Computed values

At the WC level, VFeCoAg (space group Pmmm) (remark: doubtful) shows a N(E) within ~0.2 eV of EF of 0.847 states/eV per atom, an average Fermi velocity of 1.991 10⁵ m/s, a spin polarisation of the electronic states near the Fermi level of -85.35 % and a largest on-site spin moment of 1.758 Bohr magnetons.
At the DFT-LDA level, chalcopyrite CuGaS2 (space group I-42d) shows a volume per atom of 18.0 Å³/atom. Measurements on it find a volume of 18.72 Å³/atom (diffraction).